In experiments on unstrained PbTe3Tl4 (I4/mcm), the volume is 31.96 Å³/atom (diffraction).
Q: What does PBEsol give for PbTe3Tl4 (I4/mcm, No. 140) (+1.5% biaxial strain in the (001) plane)?
A: The volume is 31.6 Å^3/atom.

Experiment gives ZnSe (sphalerite, F-43m) a static permittivity of 9.12 (single crystal, clamped (constant strain)).
Task: estimate the PBE result for wurtzite zinc selenide (P63mc, No. 186) (+1% biaxial strain in the (0001) plane) (remark: doubtful).
Answer: static dielectric constant ε0 10.7